When aluminium arsenide (using the AlP cell parameters) is calculated with r²SCAN (remark: without LO-TO splitting), the highest phonon wavenumber at q = 0 (without LO–TO splitting) is 404 cm-1. Experimentally, unstrained AlAs (zinc blende, F-43m) has a highest zone-centre phonon of 363 cm⁻¹ (Raman).
When NiCoAl$_{2}$ (R3m, no. 160) is calculated with PET-OMat-S (machine-learned potential), the c$_{44}$ is 63.52 GPa, the ν$_{VRH}$ is 0.311, the polycrystalline longitudinal elastic wave velocity v$_{l}$ is 6.075 km/s, the transverse elastic wave velocity in the polycrystal is 3.180 km/s and the θ$_{D}$ from the mean sound velocity is 452.2 K.
When Hf$_{4}$GeAlC$_{2}$ (P$\bar{6}$m2, no. 187) is calculated with SevenNet-l3i5 (machine-learned potential), the Voigt–Reuss–Hill shear modulus is 63.10 GPa, the E$_{VRH}$ is 164.3 GPa, the c$_{11}$ is 223.6 GPa, the c$_{12}$ is 100.8 GPa, the c$_{13}$ is 99.04 GPa and the c$_{33}$ is 198.8 GPa.
We ran GGA-PBEsol on ScInN2 (R-3m) and found that its volume per atom is 12.0 Å³/atom.
We ran GGA-PBEsol on CsCl-type TiCu and found that its net magnetization is 0.44 μB per atom.
When ReAg$_{2}$Cl$_{6}$ (R$\bar{3}$, no. 148) is calculated with r²SCAN+rVV10 (remark: not the ground state; doubtful), the effective mass of electrons is 1.34 m0.
When TiGaCl$_{6}$ (R3, no. 146) is calculated with rVV10, the net magnetization is 0.12 μB per atom.
We ran LDA on Ag$_{5}$In$_{3}$Sb$_{4}$ (Pmm2, no. 25) and found that its formation energy per atom is 0.10 eV atom⁻¹.
When Co$_{3}$Cu$_{4}$Al (P3m1, no. 156) is calculated with GGA-PBE (remark: doubtful: it includes the strain energy of another functional's geometry), the formation energy per atom is 0.09 eV atom⁻¹.
We ran GGA-PBEsol on YScAl$_{2}$N$_{4}$ (R$\bar{3}$m, no. 166) and found that its B$_{0}$ is 214 GPa.
We ran GGA-PBEsol on ScGaO$_{3}$ (R32, no. 155) and found that its volume per atom is 10.6 Å³/atom.
We ran GGA-PBEsol on Li$_{2}$CdSiSe$_{4}$ (I$\bar{4}$, no. 82) and found that its volume per atom is 23.9 Å³/atom.
When ZrTa (R$\bar{3}$m, no. 166) is calculated with EAM (force field), the B$_{0}$ is 111 GPa.
We ran GFN1-xTB (tight binding) on Ge$_{3}$C (P$\bar{4}$m2, no. 115) and found that its volume per atom is 18.3 Å³/atom.
When Ta$_{2}$W$_{3}$Mo (Cmm2, no. 35) is calculated with RPBE (remark: doubtful: it includes the strain energy of another functional's geometry), the formation energy per atom is -0.01 eV atom⁻¹.
When Zn$_{2}$SSe (P3m1, no. 156) (+0.8% biaxial strain parallel to (0001)) is calculated with HSE, the calculated smallest valence-to-conduction band gap at the same k-point is 2.639 eV.
When Ca$_{3}$Zr$_{3}$In$_{2}$N$_{2}$ (P$\bar{4}$m2, no. 115) is calculated with PET-MAD-S 1.6 (machine-learned potential), the Voigt–Reuss–Hill shear modulus is 58.64 GPa, the E$_{VRH}$ is 143.4 GPa, the c$_{11}$ is 151.3 GPa, the c$_{12}$ is 51.06 GPa, the c$_{13}$ is 52.27 GPa and the c$_{33}$ is 163.1 GPa.
We ran r²SCAN on TaMoSn$_{2}$S$_{8}$ (Pmm2, no. 25) and found that its average DOS within approximately ±0.4 eV of the Fermi level is 0.325 states/eV per atom.
When FeAlN$_{2}$O$_{8}$ (C2, no. 5) is calculated with B3LYP, the net magnetization is 0.42 μB per atom.
We ran GGA-PBE on a freestanding sheet of aurous chloride (in-plane strain: +0.5%, biaxial) and found that its effective mass of electrons is 2.60 m0.
We ran LDA on ZnHgI4 (P-4m2) (-1.6% uniaxial strain along [100]) and found that its volume per atom is 35.7 Å³/atom.
We ran PW91 on cubic perovskite CsHgCl$_{3}$ and found that its average DOS within approximately ±0.2 eV of the Fermi level is 0.037 states/eV per atom.
When elemental iron (Fm$\bar{3}$m, no. 225) (+1.6% biaxial strain parallel to (001)) is calculated with PET-OMAD-S (machine-learned potential), the volume per atom is 10.0 Å³/atom. In experiments on unstrained Fe (Im-3m), the volume is 11.70 Å³/atom (8 K, diffraction).
When AsMn$_{2}$SbO$_{6}$ (R3m, no. 160) (+1.5% biaxial strain parallel to (0001)) is calculated with GGA-PBEsol, the net magnetization is 0.80 μB per atom.